Simulation summary

Crystal	Symmetry	Case	Theory	Remark	Volume [Å³/atom]	lab value
Te₂V	R3m, no. 160	at 1 GPa	r²SCAN+D3(BJ)	-	24.9	Te2V (C2/m) at ambient pressure: volume = 24.47 Å³/atom (diffraction)
Mo₃S₂Te₄	P3m1, no. 156	at 4.5 GPa	optPBE-vdW	-	22.2	-
MgCuZn2Se4	I-42m	+1% uniaxial strain along [100]	DFT-PBEsol	-	22.7	-
cubic CTi	-	-1% uniaxial strain along [110]	TM	-	10.0	unstrained CTi (Fm-3m): volume = 10.13 Å³/atom (diffraction)
MoSn2S2Se4	P3m1	at 3 GPa	rev-vdW-DF2	-	21.5	-
BiO₆SbSr₂	R3̄, no. 148	at 8 GPa	DFT (r2SCAN)	-	14.1	-
BGaIn₂NP₃	P1, no. 1	+1% biaxial strain in the (010) plane	DFT (r2SCAN)	-	17.8	-
Co3Au3Sn2	P-4m2	-	DFT-PBEsol	doubtful	15.1	-
LaAlB2O6	R-3	-	DFT (r2SCAN)	-	10.5	-
InPSc₂	R3̄m, no. 166	-	DFT (r2SCAN)	-	22.0	-
Mn6NO	R-3	-	hybrid DFT (HSE06)	not the ground state; doubtful	9.3	-
Ga₂Se₄Zn	Fd3̄m, no. 227	-	hybrid DFT (HSE06)	-	21.9	-
Ti2Co	Fd-3m	-	EAM (force field)	-	15.6	-
O₁₂Tl₆W	R3̄, no. 148	-	DFT (r2SCAN)	-	13.7	-
Ba₄Mg₃Zn	P4/mmm, no. 123	-1.2% biaxial strain in the (001) plane	DFT-PBEsol	-	36.7	-
CrPt₅	Cmmm, no. 65	-	PET-OMat-S (machine-learned potential)	-	15.1	-
Al₄Ga₂LuP₇	Imm2, no. 44	at 2 GPa	CHGNet 0.3.0 (machine-learned potential)	-	21.3	-
AlGaTe₂	Cm, no. 8	+1.5% biaxial strain in the (001) plane	rVV10	-	32.6	-
CsCl-type YbZn	-	-	MS0	-	22.0	volume = 23.90 Å³/atom (diffraction)
Nb₃Pd	Pm3̄n, no. 223	-	HISS	-	17.1	-
GeIr₃Ni₂Si₄	Amm2, no. 38	-	DFT (r2SCAN)	-	14.1	-
Ag₂NiO₂Se₂Sr₂	I4/mmm, no. 139	-	DFT (r2SCAN)	-	18.1	-
Pt2CoAl4	P4/mmm	-	HISS	-	14.9	-
B2 PdAl	Pm-3m	-0.8% biaxial strain in the (001) plane	DFT (r2SCAN)	doubtful: the k-mesh, or the interpolation on it, may be too coarse	14.2	-